| compound | space group | case | method | remark | result | lab value |
|---|---|---|---|---|---|---|
| Nb2CAs MAX phase | P63/mmc, No. 194 | - | MACE-MPA-0 (machine-learned potential) | - | atomic volume 15 Å³/atom | - |
| ilmenite-type magnesium metagermanate | R-3, No. 148 | at 4 GPa | PBEsol | - | Debye temperature from elastic wave velocities 714.7 K | - |
| rhombohedral sodium azide | - | - | SevenNet-l3i5+D3(BJ) (machine-learned potential) | - | single-crystal elastic constant C44 2.75 GPa; ν (Hill average) 0.396; longitudinal wave velocity of the polycrystalline aggregate 4.730 km s⁻¹; transverse acoustic velocity v_T in polycrystalline form 1.965 km s⁻¹; Debye temperature from elastic wave velocities 271.6 K | - |
| zinc telluride | - | -0.5% biaxial strain in the (111) plane | PBEsol | - | transverse acoustic velocity v_T in polycrystalline form 2.047 km s⁻¹; Debye temperature from elastic wave velocities 225.0 K | unstrained ZnTe (F-43m): Debye temperature = 220 K |
| TiRu2Al | P4/mmm, No. 123 | - | PET-OMat-S (machine-learned potential) | - | atomic volume 14 Å³/atom | - |
| K2Te | Fm-3m | +1% uniaxial strain along [001] | WC | - | electron effective mass m* 0.29 mₑ | - |
| Ba2Mg4Sb3As | Cm, No. 8 | - | PBEsol | - | crystallographic density D_x 4.447 g/cm³; mean nearest-neighbour distance 2.919 Å; cell length a 17.87 Å; b 4.689 Å; lattice parameter c 8.119 Å; angle between the a and c axes of the conventional cell 117.0 deg | - |
| NbRh | P4/mmm, No. 123 | - | PBEsol | doubtful | room-temperature resistivity 15 micro-ohm cm | - |
| Zn2STe | P3m1 | at 1 GPa | PBE0@PBE | - | calculated direct gap E_g,dir 1.860 eV | - |
| Au | Fm-3m | - | PET-OMAD-S (machine-learned potential) | - | longitudinal wave velocity of the polycrystalline aggregate 3.089 km s⁻¹; transverse acoustic velocity v_T in polycrystalline form 0.954 km s⁻¹; Debye temperature from elastic wave velocities 126.0 K | longitudinal speed of sound = 3240 m/s, or 3.24 km/s (293 K, hard-drawn), transverse speed of sound = 1.2 km/s (polycrystal, 295 K), Debye temperature = 165 K (fcc) |
| B2 CoGa | - | - | PBE | - | atomic volume 12 Å³/atom | volume = 11.92 Å³/atom (diffraction) |
| dimolybdenum nitride | P42/mnm, No. 136 | on the lattice of Ti2N | r2SCAN | - | mean nearest-neighbour distance 1.998 Å; mean distance d_avg of the 3 nearest atoms from the Mo site 2.082 Å | - |
| α-quartz silica | P3121, No. 152 | -1.2% biaxial strain in the (0001) plane | non-SCC DFTB (tight binding) | - | atomic volume 12 Å³/atom | unstrained SiO2 (P3221): volume = 12.57 Å³/atom (diffraction) |
| KMgBi | P4/nmm | - | LDA | - | calculated energy band gap 0.5 eV | band gap = 0.02 eV (single crystal, 5.2 K, scanning tunnelling spectroscopy) |
| wurtzite InN | P63mc | at 4.5 GPa | PBEsol | - | VRH shear modulus G 52.17 GPa; aggregate Young's modulus Y (VRH) 140.8 GPa; single-crystal elastic constant C11 233.3 GPa; single-crystal elastic constant C12 130.1 GPa; single-crystal elastic constant C13 110.5 GPa; single-crystal elastic constant C33 239.4 GPa | InN (P63mc): C11 = 225 GPa (film, grazing-incidence inelastic x-ray scattering), C13 = 108 GPa (film, grazing-incidence inelastic x-ray scattering), C33 = 265 GPa (film, grazing-incidence inelastic x-ray scattering); InN (wurtzite, P63mc) at ambient pressure: C12 = 104 GPa (300 K) |
| lithium oxide | Fm-3m, No. 225 | +2% biaxial strain in the (001) plane, other dimensions held | PBEsol | - | harmonic average of the effective mass of holes over crystal directions 1.314 mₑ; strain energy E_s 4.440 meV/atom; mean in-plane stress σ_∥ (positive = tensile) 4.302 GPa | - |
| TaMoC2 | P-6m2 | - | PBE | - | calculated energy band gap 0.0 eV | - |
| La4P3Te | Pm-3m, No. 221 | - | optB88-vdW | - | atomic volume 30 Å³/atom | - |
| NaCl-type hafnium carbide | - | - | PBEsol | - | highest zone-center phonon frequency of the computed cell 586.9 cm-1; ν (Hill average) 0.199; longitudinal wave velocity of the polycrystalline aggregate 6.290 km s⁻¹; transverse acoustic velocity v_T in polycrystalline form 3.856 km s⁻¹; Debye temperature from elastic wave velocities 550.4 K | Poisson's ratio = 0.17 (rock salt), Debye temperature = 549 K (NaCl type, calorimetric) |
| beta-nickel monoaluminide | - | - | PBEsol | - | atomic volume 12 Å³/atom | volume = 11.96 Å³/atom (diffraction) |
| zircon-type LuPO4 | I41/amd | at 6 GPa | PBEsol | - | single-crystal elastic constant C33 414.3 GPa; single-crystal elastic constant C44 86.72 GPa; ν (Hill average) 0.324; longitudinal wave velocity of the polycrystalline aggregate 6.546 km s⁻¹; transverse acoustic velocity v_T in polycrystalline form 3.343 km s⁻¹; Debye temperature from elastic wave velocities 500.6 K | LuPO4 (I41/amd) at ambient pressure: C33 = 382 GPa (Brillouin scattering), C44 = 84.6 GPa (Brillouin scattering), Poisson's ratio = 0.31 (Hill average of elastic constants measured by Brillouin scattering), longitudinal speed of sound = 6.4 km/s (as a Hill average, from the elastic constants), transverse speed of sound = 3.35 km/s (as a Hill average, from the elastic constants), Debye temperature = 495.1 K (single crystal, from elastic constants) |
| LaB2C2 | P4/mbm, No. 127 | - | PBEsol | - | atomic volume 11 Å³/atom | volume = 11.55 Å³/atom (diffraction) |
| HgInO2 | P63/mmc, No. 194 | - | r2SCAN | - | crystallographic density D_x 9.012 g/cm³; mean nearest-neighbour distance 2.223 Å; cell length a 3.292 Å; lattice parameter c 13.64 Å; mean distance d_avg of the 2 nearest atoms from the Hg site 2.324 Å | - |
| ruthenium(IV) oxide | P42/mnm, No. 136 | - | PBEsol | - | average DOS within approximately ±0.2 eV of the Fermi level 0.564 states/eV per atom | - |